r2SCAN+rVV10 predicts that Sc5Zr4N10 (C2/m) has a volumetric mass density of 5.28 g cm⁻³, an energy relative to competing phases of 49 meV/atom, a cohesive energy per atom of 6.96 eV per atom and an electronic density of states at the Fermi level N(EF) of 0.12 per eV per atom.
HSE06 predicts that chalcopyrite AgGaS₂ (I4̄2d, No. 122) has a calculated E_gap of 2.25 eV. Experiment gives it a band gap of 2.7 eV (77 K, photoluminescence excitation).
r2SCAN+rVV10 gives K₅As₄ (P2₁/c, No. 14) a Wulff-shape surface energy Σγ_hkl A_hkl/ΣA_hkl of 0.24 J m⁻², a percentage area of the main crystallographic form in the equilibrium habit of 23 %, a flatness of the minimum-surface-energy crystal shape of 1.3, an elongation of the equilibrium crystal shape of 1.16, a Wulff shape sphericity Ψ of 0.90 and a 5 nm particle formation energy of -0.406 eV per atom.
r2SCAN+U predicts that pyrochlore Mn₂In₂O₇ has an atomic volume of 10.5 Å³ per atom.
r2SCAN gives Sc₁₀Mg₅B₁₂F₃ (P31m, No. 157) an incompressibility of 77 GPa.
a switching path (energies and Berry phases in r2SCAN) predicts that Mg3MoO6 (R3) has an intrinsic coercive field of 53.6 MV/cm.
r2SCAN gives Hf₆Os₅Au₂ (I4/mmm, No. 139) an enthalpy of formation of -0.69 eV per atom.
r2SCAN predicts that La2FeIr2 (Cmce) has an atomic volume of 21.8 Å³ per atom.
HSE06 gives TlV₃O₈ (P2₁/m, No. 11) a calculated E_gap of 2.62 eV.
r2SCAN gives 1H-CaAlSi a total magnetic moment per atom of 0.00 μ_B/atom.
r2SCAN gives Pd₂Si (P6̄2m, No. 189) an incompressibility of 192 GPa.
r2SCAN predicts that Na₂Tl₅Ag₃Mg₂Hg₂S₁₄ (C2/m, No. 12) has a total magnetic moment per atom of 0.00 μ_B/atom.